{"formula": "ordered Sn₀.₇₅Si₀.₂₅O₂", "sg": "C2/m", "xc": "HSE06@PBE", "computed smallest direct gap [eV]": 3.138}
{"formula": "CdSiCS", "sg": "P3m1", "xc": "SevenNet-0 (machine-learned potential)", "volume [Å³ per atom]": 16.0}
{"formula": "ordered Hf₀.₅Zr₀.₅O₂", "sg": "P2₁/m", "case": "under biaxial strain of +1% in the (001) plane", "xc": "PBE", "mean electron mass [electron masses]": 0.86}
{"formula": "ordered AlP₀.₅As₀.₅", "sg": "R3m", "xc": "PBEsol", "volume [Å³ per atom]": 22.0}
{"formula": "PbAu₂P₂", "sg": "Cmcm", "case": "under biaxial strain of +1.5% in the (001) plane", "expt.": "unstrained PbAu2P2 (Cmcm): volume 20.64 Å³/atom (diffraction)", "xc": "PBEsol", "volume [Å³ per atom]": 21.1}
{"formula": "W₂VTa", "sg": "Pmmm", "xc": "PET-MAD-S 1.6 (machine-learned potential)", "shear modulus (Hill average) [GPa]": 81.47, "Young's modulus (Hill average) [GPa]": 214.9, "Poisson's ratio (Hill average)": 0.319, "longitudinal speed of sound in a polycrystal [km/s]": 4.414, "transverse speed of sound in a polycrystal [km/s]": 2.277, "elastic Debye temperature [K]": 302.2}
{"formula": "Sc₂InN₃", "sg": "P3m1", "case": "same cell size and shape as InGa₂N₃", "xc": "RPBE", "computed smallest direct gap [eV]": 2.210}
{"formula": "CoEu₃O₄", "sg": "Pm3̄m", "xc": "PBE", "volume [Å³ per atom]": 14.8}
{"formula": "SnGe3HfSiAs8", "sg": "Pm", "xc": "LAK", "density of states within about 0.4 eV of the Fermi level [states/eV per atom]": 0.290}
{"formula": "Mg2GeO4", "sg": "P-3m1", "case": "+0.5% biaxial strain in the (0001) plane", "expt.": "unstrained Mg2GeO4 (Fd-3m): highest zone-centre phonon 777 cm⁻¹ (powder, Raman)", "xc": "PBE", "remark": "without LO-TO splitting", "top optical phonon [cm⁻¹]": 747}
{"formula": "Al₅Ti₃", "sg": "Pmmm", "case": "under biaxial strain of +2% in the (010) plane", "xc": "PBEsol", "lattice constant a [Å]": 3.960, "lattice constant b [Å]": 3.938, "lattice constant c [Å]": 8.216, "density [g/cm³]": 3.610, "mean distance to the nearest neighbour [Å]": 2.775, "shortest distance from Al to its first shell of neighbours [Å]": 2.756}
{"formula": "Ga₂GeSiO₇", "sg": "Cm", "xc": "HSE06@PBE", "computed band gap [eV]": 4.23}
{"formula": "ordered PbS₀.₇₅Se₀.₂₅", "sg": "R3̄m", "case": "under uniaxial strain of -0.8% in the [0001] direction", "xc": "PBEsol", "remark": "doubtful: the gap is so narrow that the bands may be crossed or inverted", "computed smallest direct gap [eV]": 0.150}
{"formula": "In₈AgCuMn₂", "sg": "P422", "xc": "MACE-MPA-0 (machine-learned potential)", "elastic constant C44 [GPa]": 19.84, "Poisson's ratio (Hill average)": 0.333, "longitudinal speed of sound in a polycrystal [km/s]": 3.209, "transverse speed of sound in a polycrystal [km/s]": 1.608, "elastic Debye temperature [K]": 193.1}
{"formula": "Al4C2Sn", "sg": "R3m", "xc": "r2SCAN", "density of states at the Fermi level [states/eV per atom]": 0.205}
{"formula": "MoHfO₄", "sg": "Cmmm", "xc": "MACE-MPA-0 (machine-learned potential)", "volume [Å³ per atom]": 12.6}
{"formula": "ordered Si₀.₅Ge₀.₂₅Sn₀.₂₅", "sg": "R3m", "case": "under uniaxial strain of +0.5% in the [0001] direction", "xc": "PBEsol", "computed band gap [eV]": 0.00}
{"formula": "TiSnBa₂O₆", "sg": "P4/mmm", "case": "under uniaxial strain of +1% in the [100] direction", "xc": "PBE", "energy relative to the unstrained cell [meV/atom]": 0.872, "uniaxial stress, positive in tension [GPa]": 1.957}
{"formula": "AlB₃As₄", "sg": "P4̄3m", "case": "-4.5% biaxial strain in (001), no Poisson relaxation", "xc": "LDA", "remark": "doubtful: it includes the strain energy of another functional's geometry", "energy relative to the unstrained cell [meV/atom]": 54.93}
{"formula": "AgYOSe", "sg": "R3m", "case": "at p = 4 GPa", "xc": "r2SCAN", "computed band gap [eV]": 0.81}
{"formula": "Mo₂HfN₃", "sg": "P3̄m1", "xc": "SCAN", "density of states within about 0.2 eV of the Fermi level [states/eV per atom]": 0.508}
{"formula": "GePb₃", "sg": "P4̄m2", "xc": "LDA", "remark": "doubtful", "mean Fermi velocity [10⁵ m/s]": 5.456}
{"formula": "NbIr₂RuO₈", "sg": "Cmm2", "case": "under uniaxial strain of -1.6% in the [001] direction", "xc": "PBE", "computed band gap [eV]": 0.00}
{"formula": "Al₂Ga₃In₃As₈", "sg": "P3m1", "case": "under biaxial strain of +2.4% in the (0001) plane", "xc": "PBE", "energy relative to the unstrained cell [meV/atom]": 11.35, "mean in-plane stress, positive in tension [GPa]": 2.845}